Calculated properties

formula  symmetry  system  functional  remark  result  measured
Si6Sn5Ge  Cm  -  DFT (PBEsol)  doubtful: the gap is so narrow that the bands may be crossed or inverted  calculated band gap 0.12 eV  -
Cd1 Mg1 Se2  P3m1, trigonal  neutral Se_Mg defect, 36-atom supercell, referenced to the pure elements  DFT (PBE)  -  formation energy E_f 4.06 eV  -
Ge2 Hf1 Si6 Ti2 Zr1  C2, monoclinic  -  DFT (PBEsol)  -  mean atomic volume 15.4 A^3/atom  -
Cs2SiCl5F  I4mm  -  DFT (PBEsol)  -  formation energy referenced to the Fm-3m phases of Cs2SiF6 and Cs2SiCl6 3.504 meV atom⁻¹  -
AlTaO4  I41md  (110) surface, 6.9 Å film  DFT (PBEsol)  -  VBM depth below vacuum 8.00 eV  -
C54 TiGe2  Fddd  (100) surface, 6.3 Å film  PW91  doubtful: it includes the strain energy of another functional's geometry  surface energy γ 1.51 J m-2  -
2H-SiC  -  (10-10) face, H-terminated 13.3 Å slab  DFT (PBEsol)  -  E_surf with the bulk solid and H2 molecules as reference states 0.012 J m-2  -
rutile GeO2  P42/mnm  neutral H interstitial, 24-atom cell  r2SCAN meta-GGA  -  calculated widest band gap in the vicinity of the Fermi level 2.348 eV; calculated E_LUMO − E_HOMO 0.000 eV  undoped GeO2 (rutile, P42/mnm): band gap 4.68 eV (10 K, optical absorption)
A15 Ti3Pt  -  Mg_Ti defect, 1 of 24 replaced  DFT (PBEsol)  -  substitution energy E_sub 1.14 eV  -
P2 Zr1  Pnma, orthorhombic  -  BLYP  doubtful: it includes the strain energy of another functional's geometry  E_form -0.81 eV/atom  -
Td-WTe2  -  two-dimensional structure, 2-layer-thick film  DFT-LDA  -  workfunction 4.60 eV  WTe2 (Pmn21): work function 4.9 eV ((001) face, laser ARPES)
As1 Ba8 Bi2 P1  Amm2, orthorhombic  -  r²SCAN+D3(BJ)  doubtful: it includes the strain energy of another functional's geometry  E_form -0.95 eV/atom  -
Ba2 Co2 Mg3 Zr2  P2/m, monoclinic  -  DFT (PBE)  -  average nearest-neighbor distance around Zr (CN = 2) 2.500 Å  -
As3 Nb4 P1  Cm, monoclinic  C_P defect, 1 of 6 replaced  rev-vdW-DF2  -  electronic DOS in a window of about ±0.4 eV centered on the Fermi energy 0.359 states/eV per atom  -
Al1 Mn1 O3  P-1, triclinic  neutral Vac_O defect (site 3 of 3), simulation box of 30 atoms  r2SCAN meta-GGA  -  net spin magnetization integrated over the cell 0.000 Bohr magnetons; largest local magnetic moment (spin contribution) 3.654 Bohr magnetons  -
Pt2GeSi  Pmn21  -  DFT (PBE)  doubtful: it includes the strain energy of another functional's geometry  E_form -0.53 eV/atom  -
CrSBr  Pmmn  sheet, 2 layers  rVV10  -  energy of cleavage 0.32 J m-2  -
Zn5SSe4  I-4m2  -  Stillinger-Weber (force field)  -  mean atomic volume 22.2 A^3/atom  -
HfReSi  P-62m  (10-10) surface, 12.0 Å film  optB88-vdW  doubtful: it includes the strain energy of another functional's geometry  surface energy γ 2.98 J m-2  -
Br2 Ca4 I2 Si1  P-42m, tetragonal  -  PET-OMAD-S (machine-learned potential)  -  mean atomic volume 37.6 A^3/atom  -
GeAsSe  -  Al substituting for Ge (site 2 of 2) in a sheet, 1 in 8  DFT (PBEsol)  -  substitution energy E_sub 0.09 eV  -
SnO  -  neutral Sn vacancy in a sheet, 36-atom cell  DFT (PBEsol)  -  vertical distance between the top and bottom atoms 2.443 Å; average outward breathing displacement of the defect's nearest neighbours 0.275 Å; maximum atomic displacement in the host lattice 0.277 Å  -
Lu2 S1 Se1  P4/mmm, tetragonal  -  PBE+D3(BJ)  -  electronic DOS in a window of about ±0.4 eV centered on the Fermi energy 0.401 states/eV per atom  -
S1 Sb4 Te5  P1, triclinic  neutral S_Te defect (site 4 of 5), 30-atom supercell, referenced to the pure elements  rSCAN  doubtful: it includes the strain energy of another functional's geometry  formation energy E_f -0.24 eV  -
hexagonal FeSe  P6_3/mmc, hexagonal  As_Se defect, 25% As doping  PBE+D2  -  electronic DOS in a window of about ±0.4 eV centered on the Fermi energy 1.121 states/eV per atom; degree of spin polarisation around EF -45.57 %; net spin magnetization integrated over the cell 9.063 Bohr magnetons; largest local magnetic moment (spin contribution) 2.461 Bohr magnetons  -
Mg3 O4 Zn1  P4/mmm, tetragonal  -  HSE06 hybrid DFT  -  calculated band gap 4.25 eV  -
MgV2O6  C2/m  (110) surface, 9.8 Å film  DFT (PBEsol)  -  VBM depth below vacuum 7.44 eV  -
chalcopyrite CdGeAs2  -  -  DFT (PBEsol)  -  mean atomic volume 25.0 A^3/atom  -
Al1 C2 Ti3  P6_3/mmc, hexagonal  -  DFT (PBEsol)  -  electronic DOS in a window of about ±0.4 eV centered on the Fermi energy 0.329 states/eV per atom  -
In  -  (110) surface slab, ~13 Å thick, outermost In replaced by Ag  PW91  -  workfunction 4.16 eV  -
Cu2 La1 Si2  I4/mmm, tetragonal  -  DFT (PBEsol)  -  mean atomic volume 16.7 A^3/atom  -
Al3InAs2Sb2  Fmm2  -  DFT-LDA  -  directionally averaged hole effective mass (harmonic mean) 0.139 m_0; formation energy referenced to the P-4m2 phases of In2AsSb and Al2AsSb 1.289 meV atom⁻¹  -